First-principles data

compound  symmetry  system  experimental value  theory  remark  result
cobalt digermanide(101) surface  I4/mcm  film thickness 7.5 Å  -  BLYP  -  DOS within ~0.2 eV of EF 0.576 states/eV per atom
Au1 Mg4 Pd5(101) surface  P4/mmm  film thickness 12.6 Å  -  HISS  -  DOS within ~0.2 eV of EF 0.241 states/eV per atom
Pd4AuIn  C2/m  (010) surface, 7.8 Å film  -  DFT (r2SCAN)  doubtful  DOS within ~0.2 eV of EF 0.602 states/eV per atom
Co1 Ru1 Ta1 Zn1(110) surface  F4̄3m  film thickness 16.9 Å  -  hybrid DFT (HSE06)  -  DOS within ~0.2 eV of EF 0.284 states/eV per atom
Sr2Au2Sb  Immm  (100) surface, 11.4 Å film  -  DFT-PBEsol  -  DOS within ~0.2 eV of EF 0.381 states/eV per atom
Hf5 In1(101̄0) surface  P6̄2m  film thickness 4.7 Å  -  hybrid DFT (HSE06)  -  DOS within ~0.2 eV of EF 1.421 states/eV per atom
Pd4 Zn5 Zr1(110) surface  P4/mmm  film thickness 8.7 Å  -  DFT-PBEsol  -  DOS within ~0.2 eV of EF 0.513 states/eV per atom
Ir8In  I4/mmm  (110) surface, 11.6 Å film  -  r2SCAN+SOC  -  DOS within ~0.2 eV of EF 1.129 states/eV per atom
Ru2 Si2 Zr1  -  (100)-oriented film, thickness: approx. 8 Å, indexing: ordered cell, substitution: Pd for outermost Ru  -  hybrid DFT (HSE06)  -  DOS within ~0.2 eV of EF 0.428 states/eV per atom; spin polarization around the Fermi energy 13.35 %; largest local magnetic moment (spin contribution) 0.331 Bohr magnetons
Si2 Ta2 Ti1  P4/mbm  -  -  r2SCAN+SOC  -  DOS within ~0.2 eV of EF 0.249 states/eV per atom
Fe1 Ni2 Pt1(100) surface  I4/mmm  film thickness 3.6 Å  -  DFT-PBEsol  -  DOS within ~0.2 eV of EF 1.122 states/eV per atom; spin polarization around the Fermi energy -57.23 %; largest local magnetic moment (spin contribution) 3.119 Bohr magnetons
Ni3 V2(001) surface  Cmcm  film thickness 8.2 Å  -  DFT-PBEsol  -  DOS within ~0.2 eV of EF 1.376 states/eV per atom; spin polarization around the Fermi energy -0.96 %; largest local magnetic moment (spin contribution) 0.069 Bohr magnetons
Mo1 S10 Ta2 W2  Cm  free-standing 2D crystal, 2-layer-thick film  -  N12  -  DOS within ~0.2 eV of EF 0.259 states/eV per atom
Ba1 Ge1 Ir1 O6  P312  -  -  DFT (LDA)  not the ground state  DOS within ~0.2 eV of EF 0.723 states/eV per atom; spin polarization around the Fermi energy 28.19 %; largest local magnetic moment (spin contribution) 0.588 Bohr magnetons
C2 N1 Ti3(010) surface  Immm  film thickness 4.3 Å  -  DFT-PBEsol  -  DOS within ~0.2 eV of EF 0.329 states/eV per atom
Al2 Co1 Hf1(001) surface  Cmcm  film thickness 13.2 Å  -  hybrid DFT (HSE06)  -  DOS within ~0.2 eV of EF 0.220 states/eV per atom
Ag2 Al1 Cu4(112̄0) surface  R3m  film thickness 6.8 Å  -  r2SCAN+D3(BJ)-ATM  doubtful  DOS within ~0.2 eV of EF 0.185 states/eV per atom
V4AgGaC2  P-6m2  -  -  DFT-PBEsol  -  DOS within ~0.2 eV of EF 0.508 states/eV per atom; modulus of rigidity (Hill average) 103.9 GPa; Hill-averaged Young's modulus 262.3 GPa; c11 356.1 GPa; c12 95.61 GPa; c13 109.2 GPa
Sn2 Sr1 Zn2(010) surface  P2₁/m  film thickness 6.8 Å  -  hybrid DFT (HSE06)  doubtful  DOS within ~0.2 eV of EF 0.355 states/eV per atom
ScTi2N3  Immm  (010) surface, 4.3 Å film  -  DFT (LDA)  -  DOS within ~0.2 eV of EF 0.483 states/eV per atom
SrAgIn  P-62m  (10-10) surface, 6.7 Å film  -  HISS  doubtful  DOS within ~0.2 eV of EF 0.427 states/eV per atom
RuB2  -  (110) film, about 7 Å thick, with P for the outermost B  -  rMGGAC  -  DOS within ~0.2 eV of EF 0.442 states/eV per atom
Al2 Sc3 Zn4(001) surface  C2/m  film thickness 21.8 Å  -  BLYP  -  DOS within ~0.2 eV of EF 0.613 states/eV per atom
La2IrPd  Fm-3m  -  -  r2SCAN-L  -  DOS within ~0.2 eV of EF 0.615 states/eV per atom; mean Fermi velocity ⟨vF⟩ 5.430 10⁵ m/s
Li8 Pb3(110) surface  C2/m  film thickness 8.1 Å  -  DFT (r2SCAN)  -  DOS within ~0.2 eV of EF 0.416 states/eV per atom
Al5 Rh1 Ru4  -  (110)-oriented film, thickness ≈ 9 Å, indexed as {310} in the underlying cubic cell  -  hybrid DFT (HSE06)  -  DOS within ~0.2 eV of EF 0.477 states/eV per atom
Al2 Co1 Ni2 Ti1  Cmmm  -  -  optPBE-vdW  -  DOS within ~0.2 eV of EF 0.548 states/eV per atom
CuZn2Al  I4/mmm  (100) surface, 3.8 Å film  -  DFT (r2SCAN)  -  DOS within ~0.2 eV of EF 0.481 states/eV per atom
Ho1 Mg1 Sn1  I4/mmm  -  ordered moment = 9.86 μB (for Ho, 2 K, neutron powder diffraction)  hybrid DFT (HSE06)  -  DOS within ~0.2 eV of EF 0.289 states/eV per atom; spin polarization around the Fermi energy 4.15 %; largest local magnetic moment (spin contribution) 4.077 Bohr magnetons
ScZrPtPd  -  (110) film, about 9 Å thick, with Ni for the outermost Pd  -  N12  -  DOS within ~0.2 eV of EF 0.856 states/eV per atom
Hf1 Sc1 Zn2  P4/mmm  -  -  hybrid DFT (HSE06)  -  DOS within ~0.2 eV of EF 0.489 states/eV per atom; mean Fermi velocity ⟨vF⟩ 4.249 10⁵ m/s
Ca2 In3 Pd2  C2/m  -  -  MGGAC  -  DOS within ~0.2 eV of EF 0.424 states/eV per atom